Calculated properties

formula; symmetry; case; experiment; functional; remark; computed direct gap Eg,dir [eV]
InGaSe2; P63mc; sheet, 2 layers; -; HSE06@PBE; -; 1.757
monoclinic Li2CO3(001); -; thickness t = 8.7 Å; bulk Li2CO3 (C2/c): optical gap 7.5 eV (roughly, between 7.1 and 7.6 eV by the onset's assumed shape, at 295 K, by reflection electron energy loss spectroscopy); PBEsol; -; 5.260
TiGe2O6; C2, monoclinic; -; -; LDA; -; 4.160
zinc-blende InP; F-43m; -; band gap 1.35 eV (cubic (-43m)); PBE0@PBE; -; 1.761
sinoite (Si2N2O); -; (010) slab, thickness t = 11.1 Å; -; HSE06@PBE; -; 4.652
YBiSSe2; R3m; -; -; LDA; -; 1.059
In2Y3N5; R-3m, rhombohedral; -; -; PBE; -; 1.715
GaSb-I(110); -; thickness t = 6.5 Å; bulk GaSb (sphalerite, F-43m): band gap 0.68 eV (298 K); PBEsol+D3(BJ); doubtful: the gap is so narrow that the bands may be crossed or inverted; 0.550
HfGeO4(100); Cmmm, orthorhombic; thickness t = 6.5 Å; -; HSE06@PBE; -; 3.406
wurtzite MgSe(10-10); P6_3mc, hexagonal; thickness t = 11.0 Å; bulk MgSe (zinc blende, F-43m): band gap 4.05 eV (300 K); RPBE+D3; -; 2.754
monoclinic GaAlO3; C2/m; (001) surface, 11.1 Å film; GaAlO3 (alloy, R-3c): band gap 6.45 eV (film, XPS energy-loss onset); HSE06@PBE; -; 3.686
TaAlO4(001); C2/m, monoclinic; thickness t = 12.4 Å; -; PBE0@PBE; -; 6.647
HfSSe; C2/m; sheet, 3 layers; -; HSE06@PBE; -; 1.332
Y2O3; R-3c; (0001) surface, 12.5 Å film; bulk Y2O3 (cubic, Ia-3): band gap 5.6 eV; HSE06@PBE; -; 3.794
InI(001); Cmcm, orthorhombic; thickness t = 14.1 Å; -; HSE06; -; 2.045
Sc2YN3(001); Cmcm, orthorhombic; thickness t = 9.3 Å; -; r2SCAN; -; 0.630
MoWS2Te2; Cm, monoclinic; 2D sheet, number of layers: 2; -; HSE06@PBE; -; 1.645
MgCd2PAs; P3m1; -; -; revPBE; -; 0.312
Ta2O5; Cmmm; -; Ta2O5 (Amm2): band gap 4.0 eV (powder, diffuse reflectance); HSE06@PBE; -; 4.556
Sn3S2Se4; R3, rhombohedral; 2D sheet, number of layers: 2; -; HSE06@PBE; -; 1.797
alpha-SnSe; Pnma, orthorhombic; 2D sheet, number of layers: 3; bulk SnSe (Pnma): smallest direct gap 1.3 eV (bulk); HSE06@PBE; -; 1.381
hexagonal ZnTe(10-10); P6_3mc, hexagonal; thickness t = 11.3 Å; ZnTe (P63mc): band gap 2.3 eV (nanostructure, micro-photoluminescence of single nanowires at room temperature); PBE0@PBE; -; 3.092
ordered GeS0.5Se0.5; P2_1/m, monoclinic; -; GeS0.5Se0.5 (alloy, Pnma): smallest direct gap 1.38 eV (polarised absorption and photoreflectance); HSE06@PBE; -; 1.607
ordered Hf0.5Zr0.5O2(010); P2_1/m, monoclinic; thickness t = 7.1 Å; -; HSE06; -; 5.270